Simulation summary

Measurements on HoPO4 (I41/amd) find a volume of 11.86 Å³/atom (diffraction).
Task: estimate the r2SCAN0 result for zircon-type holmium phosphate.
Answer: cell volume per atom 11.6 Å³/atom

Q: What does PBE+D3 give for B20 CoSi (P213)?
A: The cell volume per atom is 10.5 Å³/atom.